DFT results

PBEsol gives Heusler Ni2MnSb (space group Fm-3m) a volume of 13.3 Å³/atom. Experimentally, it has a volume of 13.50 Å³/atom (diffraction).
r2SCAN gives TbGa2 (space group P6/mmm, no. 191) a shear modulus of 64.1 GPa and a Young's modulus of 153 GPa.
r2SCAN predicts that Heusler YPd2Sn has a shear modulus of 21 GPa and a Young's modulus of 59 GPa.
r2SCAN+rVV10 predicts that sodium yttrium chloride (space group R-3, no. 148) has a volume of 25.9 Å³/atom. Experiment gives Na3YCl6 (P21/c) a volume of 25.23 Å³/atom (293 K, diffraction).
r2SCAN+D4 gives bismuth(I) bromide (space group C2/m, no. 12) a calculated band gap of 1.18 eV.
r2SCAN predicts that ordered Ba0.75Sr0.25O (space group I4/mmm, no. 139) has a formation energy of -2.79 eV/atom.
r2SCAN gives CaAgSnF (space group P4/nmm) (no spin) a volume of 20.7 Å³/atom.
a learned potential (on structures that it relaxed and DFT didn't) predicts that lithium orthothiostannate (space group C2/c, no. 15) (ion: Li, by: vacancy, directions: 1) has a migration barrier for Li by vacancies along the easiest path, by a learned potential of 0.19 eV.
r2SCAN+rVV10 gives lithium rhenate(VII) (space group P31c, no. 159) a density of 3.24 g/cm³, an energy above competing phases of 57 meV/atom and a cohesive energy of 5.44 eV/atom. When LiReO4 (phase not stated) is measured, the density is 4.61 g/cm³.
r2SCAN+rVV10 predicts that RbReBr5 (space group C2/m, no. 12) (remark: the magnetic order is undecided) has a magnetic moment of 0.43 μB/atom.
r2SCAN+U predicts that Rb2KVF6 (space group Fm-3m) (remark: the magnetic order is undecided) has a magnetic moment of 0.20 μB/atom.
r2SCAN+rVV10 predicts that Si4BiAs5 (space group Cm, no. 8) has a formation energy of -0.06 eV/atom.
r2SCAN gives WBe2C2 (space group P63/mmc) a volume of 8.1 Å³/atom.
r2SCAN gives Li2ScAlO4 (space group I-4m2, no. 119) a volume of 9.0 Å³/atom.
r2SCAN+U fit to orders, Monte Carlo predicts that rutile MnF2 (space group P42/mnm) (transition: Néel) has a Néel temperature by the fit to orders of 59 K. Measurements on it find a Néel temperature of 67 K.
r2SCAN+rVV10 gives GaSiSe (space group R-3m, no. 166) a formation energy of -0.43 eV/atom.
r2SCAN gives half-Heusler GdPtBi a volume of 25.6 Å³/atom.
r2SCAN predicts that Eu2NiRh (space group Amm2, no. 38) has a volume of 23.5 Å³/atom.
HSEsol gives PbSn2S2I2 (space group C2/m, no. 12) a magnetic moment of 0.00 μB/atom.
r2SCAN predicts that cubic Sr2Si (space group Fm-3m) has an electronic permittivity by r2SCAN of 9.34.
r2SCAN predicts that La2Cu11Zn6 (space group R-3m, no. 166) has a volume of 14.8 Å³/atom.
PBE0 predicts that lithium phosphorodifluoridate (space group Cc, no. 9) has a calculated band gap of 8.74 eV.
PBE gives Nb3Ru5B2 (space group P4/mbm, no. 127) a volume of 13.4 Å³/atom.
r2SCANh predicts that Ra2LaTaO6 (space group R3, no. 146) has a magnetic moment of 0.00 μB/atom.